Calculated properties

Q: What does CHGNet 0.3.0+D3(BJ) (machine-learned potential) give for SeO2 (Pmc21) (+2% biaxial strain in the (010) plane) (remark: doubtful: it relaxed to a cell whose proportions differ from the given one's by over 8%)?
A: The atomic volume is 13.9 Å³/atom.
Experimentally, unstrained SeO2 (P42/mbc) has a volume of 14.65 Å³/atom (173 K, diffraction).